Calculated properties

According to GGA-PBEsol, a (110) film of VPt3Zn2 (about 8 Å thick ({110} on the underlying tetragonal axes), with Ni for the outermost Pt) has an average DOS within approximately ±0.2 eV of the Fermi level of 0.789 states/eV per atom, a spin polarization near the Fermi level of 8.13 % and a largest local magnetic moment (spin contribution) of 1.221 μ_B.
At the r²SCAN level, Zr$_{6}$MnPb$_{2}$ (P$\bar{6}$2m, #189) shows a bulk modulus K of 104 GPa.
According to DFT-LDA, Ga$_{3}$Al$_{3}$P$_{4}$As$_{2}$ (Cm, #8) has a computed max. energy gap near E$_{F}$ of 1.246 eV and a computed electronic gap between occupied and empty levels of 1.246 eV.
According to HSE06+D3(BJ), TiSn$_{2}$TaSe$_{8}$ (C2/m, #12) has an average DOS within approximately ±0.4 eV of the Fermi level of 0.245 states/eV per atom.
According to DFT-LDA, a (11$\bar{2}$0)-oriented surface of YInSe$_{2}$ (R3m, #160) (slab thickness = 4.0 Å) has a CBM depth below vacuum of 3.60 eV.
According to HSE12, a (110) film of WIr (about 8 Å thick ({100} on the underlying cubic axes), with Co for the outermost Ir) has a net spin moment of 0.36 μB per atom.
At the HSE level, a neutral Zn-on-Cd antisite defect (site 1 of 2) in Cd$_{3}$ZnO$_{4}$ (Cmmm, #65) (supercell size: 32 atoms) shows a computed max. energy gap near E$_{F}$ of 1.058 eV and a computed electronic gap between occupied and empty levels of 1.058 eV. In experiments on undoped Cd3ZnO4 (alloy, Fm-3m), the optical gap is 2.8 eV.
At the DD-RSH-CAM level, BeZnTe$_{2}$ (Cm, #8) shows a computed max. energy gap near E$_{F}$ of 2.930 eV and a computed electronic gap between occupied and empty levels of 2.930 eV.